{"formula": "TiGeSi", "sg": "C2/c", "case": "(001) surface, 8.7 Å film", "xc": "PBE", "electron work function [eV]": 3.81}
{"formula": "bcc Fe", "case": "(0 0 1) surface, t_film = 17.0 Å", "experiment": "work function 4.4 eV ((001) face, approximate value)", "xc": "PBE", "electron work function [eV]": 3.88}
{"formula": "tetragonal ThGaSi", "sg": "I-4m2, no. 119", "case": "(1 0 0) surface, t_film = 8.3 Å", "xc": "PBEsol", "electron work function [eV]": 3.89}
{"formula": "rutile VO₂", "case": "(1 0 0) surface, t_film = 4.6 Å", "experiment": "VO2 (P21/c): work function 4.81 eV", "xc": "LDA", "electron work function [eV]": 5.74}
{"formula": "tetragonal LaIrSi₃", "sg": "I4mm, no. 107", "case": "(1 0 0) surface, t_film = 4.3 Å", "xc": "PBE", "electron work function [eV]": 4.25}
{"formula": "TiN", "case": "(0 0 1) surface, t_film = 6.3 Å", "experiment": "TiN (Fm-3m): work function 4.7 eV", "xc": "PBE", "electron work function [eV]": 2.87}
{"formula": "B27 TiSi", "case": "(0 0 1) surface, t_film = 5.0 Å", "xc": "PBEsol", "electron work function [eV]": 4.36}
{"formula": "NbMo", "case": "(010) thin film, approximately 9 Å thick, {110} in cubic notation, with tantalum replacing the outermost molybdenum", "xc": "PBE", "electron work function [eV]": 4.67}
{"formula": "SnBiSbS₄", "case": "As at the S position (next to 3 Sb and 3 Sn) in a sheet, on 1 of 16 sublattice sites", "xc": "PBEsol", "electron work function [eV]": 5.73}
{"formula": "trigonal HfSeTe", "sg": "P3m1, no. 156", "case": "2D sheet, 1-layer slab", "xc": "LDA", "electron work function [eV]": 5.02}
{"formula": "TaWSi4", "sg": "Cmmm", "case": "(010) surface, 8.0 Å film", "xc": "r2SCAN", "electron work function [eV]": 4.32}
{"formula": "rhombohedral InSbTe₃", "sg": "R3m, no. 160", "case": "2D sheet, N = 3 layers", "xc": "PBE+D3(BJ)", "remark": "doubtful", "electron work function [eV]": 4.47}
{"formula": "hexagonal GaSe", "sg": "P6₃/mmc, no. 194", "case": "(10-10) surface, t_film = 6.5 Å", "experiment": "GaSe (P-6m2): work function 5.2 eV (ultraviolet photoemission in ultrahigh vacuum)", "xc": "LDA", "electron work function [eV]": 5.02}
{"formula": "HfZrN2", "sg": "P4/mmm", "case": "(110) surface, 4.6 Å film", "xc": "PBE", "electron work function [eV]": 2.83}
{"formula": "rhombohedral FeCl₂", "sg": "R-3m, no. 166", "case": "2D sheet, N = 4 layers", "xc": "LDA", "electron work function [eV]": 5.64}
{"formula": "VSnS₄", "case": "2D sheet", "xc": "PBE", "electron work function [eV]": 5.93}
{"formula": "orthorhombic Ni₂GeSi", "sg": "Pmn2₁, no. 31", "case": "(1 0 0) surface, t_film = 5.1 Å", "xc": "PBE", "electron work function [eV]": 4.49}
{"formula": "epsilon-Ti₂N", "case": "(0 0 1) surface, t_film = 9.1 Å", "xc": "PBE", "electron work function [eV]": 3.16}
{"formula": "monoclinic FeC₂N₂S₂", "sg": "C2/m, no. 12", "case": "2D sheet, 1-layer slab", "xc": "PBEsol", "electron work function [eV]": 4.95}
{"formula": "Zr₂Ag", "case": "(001) thin film, thickness: approx. 12 Å", "xc": "r2SCAN", "electron work function [eV]": 3.76}
{"formula": "cubic In", "sg": "Im-3m, no. 229", "case": "(1 1 0) surface, t_film = 10.5 Å", "experiment": "In (I4/mmm): work function 4.12 eV", "xc": "PBE", "electron work function [eV]": 3.73}
{"formula": "η-MgZn2", "sg": "P63/mmc", "case": "(10-10) surface, 8.9 Å film", "xc": "r2SCAN", "electron work function [eV]": 3.96}
{"formula": "NbV", "case": "(010) thin film, approximately 14 Å thick, {110} in cubic notation, with titanium replacing the outermost vanadium", "xc": "PBE", "electron work function [eV]": 4.55}
{"formula": "monoclinic HfTiSe₂Te₂", "sg": "Pm, no. 6", "case": "2D sheet, N = 2 layers", "xc": "rev-vdW-DF2", "remark": "doubtful", "electron work function [eV]": 5.14}